Computed values

When Yb3Al5O12 (Ia-3d) is measured, the volume is 10.64 Å³/atom (293 K, diffraction).
Task: estimate the HSE06 result for YbAG (Yb3Al5O12).
Answer: volume per atom 10.6 Å³ per atom

Task: estimate the DD-r2SCANH with spin-orbit coupling result for dolomite-type SrSn(BO3)2.
Answer: excess of the smallest direct bandgap over the fundamental bandgap at the DD-r2SCANH level 0.53 eV

Q: What does r²SCAN give for BaPtAs2 (Cmcm)?
A: The formation energy from the elements is -0.97 eV per atom.

Q: What does HSE06 give for monoclinic SrPbO2 (#11)?
A: The calculated smallest direct gap is 3.32 eV and the calculated energy gap including spin-orbit interaction is 3.16 eV.

Q: What does r²SCAN give for orthorhombic Nd2S3 (remark: 4f moments left out)?
A: The total magnetic moment per atom is 0.00 μB per atom.

Task: estimate the G0W0 from r2SCAN result for orthorhombic KGe3AsP2 (#26).
Answer: calculated smallest vertical QP gap minus fundamental QP gap (G₀W₀ without e–h interaction) 0.29 eV

Task: estimate the r2SCANh result for Be8Sn8BiAs12P3 (C2).
Answer: calculated energy gap including spin-orbit interaction 1.02 eV, density 5.22 g/cm3 and formation energy with respect to competing phases 31 meV/atom

Measurements on HfO2 (monoclinic, P21/c) find a refractive index of 2.01 (film, at 550 nm, spectroscopic ellipsometry).
Q: What does r2SCAN, of the electrons alone, at long wavelengths give for baddeleyite-type HfO2?
A: The Δn is 0.083 and the refractive index is 2.131.

Task: estimate the r2SCANh result for triclinic YGa24Al7N32 (#1).
Answer: calculated energy gap including spin-orbit interaction 3.58 eV, density 5.53 g/cm3 and formation energy with respect to competing phases 28 meV/atom

Task: estimate the a search for hops corrected in HSE06 (with a learned potential, which alone relaxed some or all structures) result for orthorhombic Cs2ZrO3 (#63) (ion: Cu, by: interstitial, directions: 1) (remark: here with no correction for the supercell's size).
Answer: HSE06-calculated migration energy Em of Cu_i along the easiest route 1.008 eV

Q: What does r²SCAN give for cubic ScMg2Ag (#216)?
A: The E_surf for the lowest-energy termination of the most easily formed face is 0.92 J/m2.

Q: What does HSE06, as a correction to r2SCAN+rVV10 give for a (010)-oriented monoclinic Sr2Zn2As3 surface (#12)?
A: The ionisation energy calculated with HSE06 is 3.56 eV and the EA (HSE06) is 2.88 eV.